Simulation summary

Calculations on cubic Sc2O3 (Ia-3) with optB88-vdW yield an isotropic shear modulus of 81.9 GPa, an isotropic Young's modulus of 212 GPa, an isotropic Poisson's ratio of 0.297, an elastic constant C11 of 273 GPa, an elastic constant C12 of 125 GPa and an elastic constant C13 of 125 GPa. In the lab, it shows a shear modulus of 90.52 GPa (sonic resonance), a Young's modulus of 225 GPa (ceramic) and a Poisson's ratio of 0.288 (polycrystal, 99.8% dense, ultrasonic pulse-echo).
Calculations on zircon (ZrSiO4) with r2SCAN yield an isotropic shear modulus of 107 GPa, an isotropic Poisson's ratio of 0.296, an elastic constant C11 of 418 GPa, an elastic constant C12 of 65.5 GPa and an elastic constant C66 of 48.6 GPa. Experiment gives it a shear modulus of 109.3 GPa (single crystal, 295 K, Voigt-Reuss-Hill average of measured adiabatic elastic constants), a Poisson's ratio of 0.25 (zircon, 298 K), a C11 of 431.4 GPa (zircon, 293 K, resonant ultrasound spectroscopy), a C12 of 69.2 GPa (zircon) and a C66 of 48.3 GPa (zircon, single crystal, 298 K, nonmetamict).